At the DFT-r2SCAN level, BaCaZr2O6 (I4mm) shows a net spin moment of 0.0 μB per atom. According to the study of doping limits (r2SCAN, against HSE06's band edges), TlSbTe2 (R-3m) has an upper limit of the Fermi level under n-type doping, measured down from the CBM of 0.08 eV and a p-type dopability limit above the valence band edge of -0.41 eV. At the r2SCAN+U+rVV10 level, Mg4FeO5 (C2/m) shows a bulk modulus K of 165 GPa. When Mg0.8Fe0.2O (alloy, cubic B1 (rocksalt), high-spin, Fm-3m) is measured, the bulk modulus is 158 GPa (300 K, synchrotron powder XRD in diamond-anvil cell). At the DFT-PBEsol level, Pd13Al2 (P-1) shows a cell volume per atom of 14 Å3/atom. At the DFT-r2SCAN level, InRuO4 (P2/c) shows a ΔH_f of -1.4 eV atom⁻¹. At the DFT-r2SCAN level, a (011)-oriented LaGaTe2 surface (P21/m) shows an IP of 4.8 eV. At the r2SCANh level, Ti15SnO32 (P-4m2) shows a ΔH_f of -3.3 eV atom⁻¹. According to DFT-r2SCAN, K4Bi2O5 (P-1) has a cell volume per atom of 21 Å3/atom. According to DFT-r2SCAN, CsK3Li12Si4O16 (I4/m) has a cell volume per atom of 11 Å3/atom. At the RPBE level, a (11-20)-oriented HgIn4As4Se surface (R3m) (remark: on (11−20), C next to In, O to As and In) shows a dissociative adsorption barrier of gas-phase CO2 (RPBE) of 2.346 eV. At the RPBE level, a (100)-oriented spinel magnesium ferrite surface (slab: large) shows a ΔE_ads(NH3) at the RPBE level of -0.60 eV. According to r2SCAN+rVV10, AgNb2Te4 (C2/m) has a specific surface energy of the easiest face in its most favourable termination of 0.33 J/m^2 and a work function Φ for the most stable facet and termination of 5.22 eV. At the r2SCAN+rVV10 level, NaCuAu (Imma) shows a ΔH_f of -0.2 eV atom⁻¹. At the DFT-r2SCAN level, zinc-blende GaSb (F-43m) shows a density of 5.52 g cm⁻³ and an atomization energy per atom of 2.93 eV atom⁻¹. As measured, it has a density of 5.619 g/cm³ (sphalerite) and a cohesive energy of 139 kcal/mol, or 3.01 eV per atom (four-coordinate structure). At the DFT-r2SCAN level, Ta2TeS3 (Imm2) (remark: the magnetic order is undecided) shows a maximum magnetic moment on an individual atom of 0.34 Bohr magnetons and an absolute spin polarisation at the Fermi level of 9 %. According to DFT-r2SCAN, a (110)-oriented Zr2Ru5SiB2 surface (P4/mbm) has a surface energy σ of 2.6 J/m^2. At the DFT-r2SCAN level, FeHf14ZrO32 (P1) shows a cell volume per atom of 12 Å3/atom. According to DFT-HSE06, BeZnSi2P4 (I-4) has a theoretical electronic band gap of 2.0 eV. According to optB88-vdW, 1T-platinum disulfide has a ΔH_f of -0.4 eV atom⁻¹. When it is measured, the formation enthalpy is -108.8 kJ/mol. According to r2SCAN+rVV10, BaYCuTe3 (Cmcm) has a bulk modulus K of 42 GPa. At the DFT-r2SCAN level, the (112) surface of Nb3Be2B4 (C2/m) shows a vacuum work function of 4.5 eV. At the DFT-r2SCAN level, Hf36SnSi17C18 (P-6m2) shows a ΔH_f of -0.8 eV atom⁻¹. At the DFT-HSE06 level, TlAs (P63mc) shows a theoretical electronic band gap of 0.0 eV. According to DFT-r2SCAN, WMn3B4 (Pm) has a maximum magnetic moment on an individual atom of 2.54 Bohr magnetons, a magnetization of 1.15 T, an absolute spin polarisation at the Fermi level of 9 % and an E(lowest non-FM order) − E(FM) of 75 meV per magnetic atom.